Calculated properties

Q: What does r²SCAN give for a neutral interstitial fluorine atom in HfRaS3 (Amm2) (supercell size: 30 atoms, reference: pure elements) (remark: doubtful: it includes the strain energy of another functional's geometry)?
A: The formation energy is -1.8 eV.

Task: estimate the HSE06 result for the CdPb2SeTe2 (11-20) surface (P3m1) (4.4 Å thick film).
Answer: ionization potential 5.3 eV

Task: estimate the PBEsol result for the IrSiY (010) surface (Pnma) (4.2 Å thick film).
Answer: surface energy 1.7 J/m²

Q: What does r²SCAN give for a manganese-on-chromium substitution in CrF6Na (R-3) (1 of 4 replaced)?
A: The density of states within about 0.4 eV of the Fermi level is 0.284 states/eV per atom, the spin polarisation near the Fermi level is 98.04 %, the net spin moment of the cell is 5 μB and the largest spin moment on one atom is 2.271 μB.

Task: estimate the HSE06 result for a neutral tellurium antisite on the selenium site (site 2 of 2) in a sheet of ReSeTe (36 atoms/cell).
Answer: calculated widest gap near the Fermi level 1.640 eV and calculated gap between filled and empty levels 1.640 eV

Task: estimate the PBEsol result for Cs2F4O2W (C2/m).
Answer: formation energy -2.6 eV per atom

Task: estimate the r2SCAN+rVV10 result for the ordered Hf0.5Ti0.5N (001) surface (I41/amd) (8.7 Å thick film).
Answer: work function 2.2 eV

Q: What does GAM give for the (110) surface of Mg4ScZn5 (P4/mmm) (9.2 Å film)?
A: The work function is 3.6 eV.

Task: estimate the r²SCAN result for the (010) surface of La2NiPtO6 (P21/c) (5.7 Å film).
Answer: mean distance to the nearest neighbour 1.977 Å, distance between the film's outermost nuclei 4.918 Å and shortest distance between two atoms 1.755 Å

Q: What does PBEsol+DMFT give for a niobium-on-tantalum substitution (4-fold site) in ordered TaWS3.5Te0.5 (P1) (1 of 4 replaced)?
A: The largest lasting moment of a d shell in the paramagnet is 0.139 μB and the largest instantaneous moment of a d shell is 1.701 μB.

Task: estimate the rev-vdW-DF2 result for the Ga3PtSr (100) surface (Cmcm) (12.6 Å thick film).
Answer: calculated band gap 0.0 eV

Task: estimate the r²SCAN result for the AgO8P3 (110) surface (C2/m) (8.2 Å thick film).
Answer: surface energy 0.1 J/m²

Q: What does r2SCAN+D3(BJ)-ATM+SOC give for a neutral Y interstitial in YLuSc2O6 (R3) (40-atom cell)?
A: The calculated widest gap near the Fermi level is 3.816 eV and the calculated gap between filled and empty levels is 0.000 eV.

Measurements on TiCo (Pm-3m) find a formation enthalpy of -82.6 kJ/mol, or -0.428 eV/atom (298 K, direct synthesis calorimetry).
Q: What does PBEsol give for TiCo (Pnma)?
A: The formation energy is -0.4 eV per atom.

Q: What does PBEsol give for the (110) surface of V4Cr5 (I4/mmm) (18.3 Å film)?
A: The work function is 4.9 eV.

Q: What does r²SCAN give for a copper-on-nickel substitution in AgNi2Sn4 (R-3m) (1 of 8 replaced)?
A: The substitution energy is 0.7 eV.

Q: What does optPBE-vdW give for the Ta2Te4Ti (110) surface (C2/m) (10.4 Å thick film)?
A: The work function is 4.6 eV.

Task: estimate the r²SCAN result for Hf substituting for Al in AlB2 (P6/mmm) (1 in 18) (remark: doubtful).
Answer: substitution energy -1.9 eV

Task: estimate the PBEsol result for Ba2H2S (P-3m1).
Answer: hole mass (harmonic mean over directions) 0.651 m_e, shear modulus (Hill average) 19.94 GPa, Young's modulus (Hill average) 50.74 GPa, elastic constant C11 62.35 GPa and elastic constant C12 21.98 GPa

Task: estimate the PBEsol result for the D019 InTi3 (10-10) surface (5.1 Å thick film).
Answer: density of states within about 0.2 eV of the Fermi level 1.267 states/eV per atom

Q: What does r2SCAN+D3(BJ)-ATM give for the O3SiV (001) surface (C2/c) (5.0 Å thick film) (remark: not the ground state)?
A: The net magnetic moment is 0.4 μB per atom.

Task: estimate the PBEsol result for a neutral calcium interstitial in CaCl6RbV (P312) (27 atoms/cell) (remark: doubtful).
Answer: calculated widest gap near the Fermi level 2.556 eV

Q: What does LDA give for the CoIn8 (10-10) surface (P-62m) (13.5 Å thick film)?
A: The density of states within about 0.2 eV of the Fermi level is 0.583 states/eV per atom.

Q: What does r²SCAN give for a neutral Ni vacancy (next to 4 Ga and 8 Ni) in Ni5Cu2Ga (I4/mmm) (32-atom cell)?
A: The density of states within about 0.4 eV of the Fermi level is 0.824 states/eV per atom, the spin polarisation near the Fermi level is -38.42 %, the net spin moment of the cell is 5.371 μB and the largest spin moment on one atom is 0.548 μB.

Q: What does r²SCAN give for As substituting for Si in Cu2CdSiSe4 (Pmn21) (1 in 4)?
A: The calculated widest gap near the Fermi level is 0.712 eV and the calculated gap between filled and empty levels is 0.000 eV.

Q: What does PBEsol give for a neutral tin vacancy defect (site 1 of 2) in Si5Sn (P3m1) (Sn-rich environment, 36 atoms per supercell)?
A: The formation energy is 1.2 eV.

Q: What does PET-OMat-S (machine-learned potential) give for Al substituting for Co in Co3N (P6322) (1 in 18)?
A: The substitution energy is -0.9 eV.

Task: estimate the EAM (force field) result for the AlMoTiW (110) surface (F-43m) (8.8 Å thick film).
Answer: surface energy 1.6 J/m²

Task: estimate the r2SCAN+rVV10 result for GeSn2C3 (P1).
Answer: density of states within about 0.4 eV of the Fermi level 0.221 states/eV per atom

Task: estimate the HSE06 result for the IrLaZn (11-20) surface (P-6m2) (4.3 Å thick film).
Answer: work function 2.9 eV

Task: estimate the HSE06 result for the ordered In0.75Ga0.25As0.25Sb0.75 (11-20) surface (R3m) (8.9 Å thick film).
Answer: calculated smallest direct gap 1.324 eV

Q: What does SevenNet-0 (machine-learned potential) give for Mg3Pd4Al2 (P-3m1)?
A: The volume is 16 Å³ per atom.